Simulation summary

MoWTa [No. 156] was studied in DFT-PBEsol, where its calculated E_gap equals 0.00 eV.
Ti4ZrN5 [No. 12] (uniaxially strained by -1% along [010]) was studied in DFT-r2SCAN, where its calculated E_gap equals 0.00 eV.
Within r²SCAN+rVV10, MoTaTi [No. 74] is found to have a calculated E_gap of 0.00 eV.
Within DFT (LDA), Ga2TeSe [No. 160] is found to have a calculated E_gap of 0.15 eV. In experiments on GaTe0.5Se0.5 (alloy, monoclinic, C2/m), the band gap is 1.8 eV (nanostructure, photoluminescence).
Within r²SCAN+rVV10, WMo3S8 [No. 44] is found to have a calculated E_gap of 0.88 eV.
Within HSE06@PBE, hafnium silicate [No. 109] (using the GeSiO4 cell parameters) is found to have a calculated E_gap of 5.73 eV. Measurements on unstrained HfSiO4 (amorphous) find a band gap of 6.0 eV.
InAgBr4 [No. 156] was studied in HSEsol, where its calculated E_gap equals 0.00 eV.
Within DFT-HSE06, a free-standing 2D crystal of Zr2Hf2Se3S5 (biaxially strained in plane by +3%) is found to have a calculated E_gap of 1.90 eV.
GeSiO4 [No. 65] (uniaxially strained by +3% along [100]) was studied in PBE0, where its calculated E_gap equals 5.52 eV.
Within GW (G₀W₀@PBE), GeSiS4 [No. 82] (uniaxially strained by +1.5% along [001]) is found to have a calculated E_gap of 3.79 eV.
AlB3N4 [No. 25] (at 4.5 GPa) was studied in GW (G₀W₀@PBE), where its calculated E_gap equals 3.83 eV.
Within DFT-HSE06, Nb4As3P [No. 1] (P1 configuration, 38% heteroatomic pairs) is found to have a calculated E_gap of 0.00 eV.
Within DFT-HSE06, Li2PbWO6 [P4/m] (on the lattice of Li2TiWO6) is found to have a calculated E_gap of 2.20 eV.
Within vdW-DF2, rhombohedral TaBiBa2O6 is found to have a calculated E_gap of 2.67 eV. In experiments on TaBiBa2O6 (R-3), the band gap is 3.2 eV (film, 40 nm, optical absorption).
Within HSE06@PBE, ZnCdSi2O6 [No. 146] is found to have a calculated E_gap of 4.80 eV.
Na5Cl4Br [No. 166] was studied in r²SCAN+D4, where its calculated E_gap equals 5.09 eV.
Within revPBE, sodium lanthanum titanate [No. 225] (using the NaLaHf2O6 cell parameters) is found to have a calculated E_gap of 1.60 eV.
A free-standing 2D crystal of Ta2LiS4 was studied in DFT-PBEsol, where its calculated E_gap equals 0.00 eV.
Within PBE+rVV10L, RhMn3N [No. 221] (at 12 GPa) is found to have a calculated E_gap of 0.00 eV.
GeSi2O6 [C222] was studied in AM05, where its calculated E_gap equals 4.83 eV.
Within DFT (LDA), Sn3C2 [R3m] is found to have a calculated E_gap of 0.00 eV.
Within DFT-PBE, HfWO5 [Pm] (-1.5% biaxial strain in the (100) plane) is found to have a calculated E_gap of 0.91 eV.
PtMoTi2Si4 [No. 6] (biaxially strained by +3% in the (001) plane) was studied in DFT-PBE, where its calculated E_gap equals 0.00 eV.
hafnium titanate [No. 119] was studied in DFT-PBE, where its calculated E_gap equals 2.22 eV. In the lab, HfTiO4 (orthorhombic, Pbcn) shows an optical gap of 3.42 eV (film, as deposited, indirect allowed transition, XPS Hf:Ti 0.48:0.52, optical absorption).
Hf2ScKO6 [No. 38] was studied in GW (G₀W₀@PBEsol), where its calculated E_gap equals 5.66 eV.
Within GFN1-xTB (tight binding), WMoS4 [P-6m2] (+1.5% biaxial strain in the (0001) plane) (remark: doubtful: it relaxed to a cell whose proportions differ from the given one's by over 8%) is found to have a calculated E_gap of 0.64 eV. Experimentally, unstrained WMoS4 (alloy, P63/mmc) has a band gap of 1.4 eV (photoluminescence at ambient conditions).
NbW2VSi5 [Cm] was studied in DFT-PBEsol, where its calculated E_gap equals 0.00 eV.
Within DFT-PBE, α-quartz SiO2 [P3221] is found to have a calculated E_gap of 5.83 eV. Experiment gives it a band gap of 9.0 eV (quartz, approximate).
Within rev-vdW-DF2, AlCuSiO4 [No. 24] (at 3 GPa) is found to have a calculated E_gap of 0.95 eV.
Within DFT-PBE, FeCo [No. 12] (uniaxially strained by +3% along [010]) is found to have a calculated E_gap of 0.00 eV. In the lab, unstrained FeCo (phase not stated) shows a band gap of 0 eV (metallic, no gap).
ZrTiO4 [Cmmm] (-1.6% biaxial strain in the (100) plane) was studied in GW (G₀W₀@PBEsol), where its calculated E_gap equals 3.63 eV. In experiments on unstrained ZrTiO4 (alloy, Pbcn), the band gap is 3.65 eV (diffuse reflectance at room temperature).
Within GW (G₀W₀@PBEsol), antiperovskite Na3OCl is found to have a calculated E_gap of 4.41 eV.